Calculated properties

1. B1 cadmium(II) oxide: HSE06+D3 Debye temperature θD 376 K; vs experimental value: Debye temperature = 255 K (NaCl structure, diffraction, divalent-ion scattering factors, X-ray Debye-Waller factors)
2. tetraindium triselenide [Pnnm]: r²SCANh Debye temperature θD 182 K; vs experimental value: Debye temperature = 198 K (from elastic constants, ultrasonic pulse-echo)
3. blue gold (AuIn2): B3LYP Debye temperature θD 147 K; vs experimental value: Debye temperature = 187 K (CaF2 type, calorimetric, extrapolated to 0 K)
4. EuIr2Si2 [I4/mmm]: HSEsol Debye temperature θD 392 K; vs experimental value: Debye temperature = 270 K (single crystal, calorimetric, low-temperature specific heat)
5. Ti2GeC MAX phase [P63/mmc]: B3LYP Debye temperature θD 590 K; vs experimental value: Debye temperature = 625 K (211 MAX phase, calorimetric)
6. iridium triantimonide [Im-3]: r²SCANh Debye temperature θD 317 K; vs experimental value: Debye temperature = 303 K (skutterudite)
7. rock-salt rubidium fluoride: PBE0 Debye temperature θD 224 K; vs experimental value: Debye temperature = 221 K (rocksalt, calorimetric, low-temperature limit)
8. C-type yttrium(III) oxide: HSE06+D3 Debye temperature θD 497 K; vs experimental value: Debye temperature = 465 K (cubic, single crystal)